DFT results

With GGA-PBEsol, we obtain for In2Se (C2/m) (-1.2% biaxial strain in the (100) plane) a V/N of 26.1 A^3/atom.
With DFT-LDA, we obtain for selenium (Se) (C222₁) (-2% uniaxial strain along [010]) (remark: doubtful: it relaxed to a cell whose proportions differ from the given one's by over 8%) a V/N of 24.7 A^3/atom. Experiment gives unstrained Se (P21/c) a volume of 30.28 Å³/atom (diffraction).
Calculations on TiMo₇ (P4/mmm) with MACE-MPA-0 (machine-learned potential) yield a V/N of 15.7 A^3/atom.
With r2SCAN meta-GGA, we obtain for MnPt₂Al (Cmmm) (+3% biaxial strain in the (010) plane) (remark: not the ground state) a V/N of 14.8 A^3/atom.
With MACE-MPA-0 (machine-learned potential), we obtain for FeMnO₃ (P2₁/m) (at 12 GPa) a V/N of 10.1 A^3/atom.
With GGA-PBEsol, we obtain for LiFeHfSnO₆ (R3) (remark: not the ground state) a V/N of 11.2 A^3/atom.
Calculations on Nb₂NiAl₃ (P6₃/mmc) (-2.4% biaxial strain in the (10-10) plane) with MACE-MPA-0 (machine-learned potential) yield a V/N of 14.6 A^3/atom.
With PET-OMat-S (machine-learned potential), we obtain for Nb₄Ge₄BiSb₃ (I4mm) a V/N of 19.8 A^3/atom.
Calculations on ZrHfSe₂Te₂ (P2/m) (-1.5% uniaxial strain along [100]) with r²SCAN+rVV10 yield a V/N of 28.1 A^3/atom.
With PET-MAD-S 1.6 (machine-learned potential), we obtain for InAl₃N₂P₂ (P3m1) a V/N of 16.5 A^3/atom.
With HSE06 hybrid DFT, we obtain for HfZr₂CoNi₂Al₃ (Amm2) (+1% biaxial strain in the (001) plane) a V/N of 15.7 A^3/atom.
With HSE06 hybrid DFT, we obtain for HfTiN2O (I4mm) a V/N of 15.5 A^3/atom.
Calculations on C₁₀H₆S₂ (P1̄) (at 1 GPa) with r²SCAN+D3(BJ) yield a V/N of 10.4 A^3/atom. As measured, C10H6S2 (P-1) at ambient pressure has a volume of 11.80 Å³/atom (298 K, diffraction).
With GGA-PBEsol, we obtain for HgIn₄Sb₄Te (R3m) a V/N of 34.7 A^3/atom.
Calculations on Zr₂B₃ (Cmcm) (+1% uniaxial strain along [001]) with GGA-PBEsol yield a V/N of 11.4 A^3/atom.
With GGA-PBEsol, we obtain for In₃AlAs₂Sb₂ (P4̄m2) (+1.2% uniaxial strain along [100]) a V/N of 29.7 A^3/atom.
Calculations on La₄IrSeS₂ (P2/m) with MACE-MPA-0 (machine-learned potential) yield a V/N of 27.0 A^3/atom.
Calculations on VNi₂Si (P2₁/m) (at 20 GPa) with r2SCAN meta-GGA yield a V/N of 10.6 A^3/atom.
Calculations on LiCuAg₂Cl₄ (Fmm2) with PET-OMat-S+D3(BJ) (machine-learned potential) yield a V/N of 22.3 A^3/atom.
Calculations on europium diiodide (EuI₂) (Pnma) with HSE06 hybrid DFT yield a V/N of 43.4 A^3/atom. As measured, it has a volume of 41.82 Å³/atom (293 K, diffraction).
With GGA-PBEsol, we obtain for PdCdIn₄ (P4/mmm) a V/N of 23.8 A^3/atom.
With GGA-PBEsol, we obtain for Ag₂NiAu₉ (C2/m) a V/N of 16.4 A^3/atom.
Calculations on CsOsBr6 (R-3m) with GGA-PBEsol yield a V/N of 35.3 A^3/atom.
With SevenNet-l3i5 (machine-learned potential), we obtain for PtAg₃Ga₄ (R3) a V/N of 17.1 A^3/atom.